Simulation summary

Within DFT-PBE, orthorhombic TiIrAl (Pnma, orthorhombic) is found to have a cell volume per atom of 15 Å³ per atom. Within optB86b-vdW, NaHF2 (P63/mmc) is found to have a cell volume per atom of 14 Å³ per atom. When NaHF2 (R-3m) is measured, the volume is 11.98 Å³/atom (diffraction).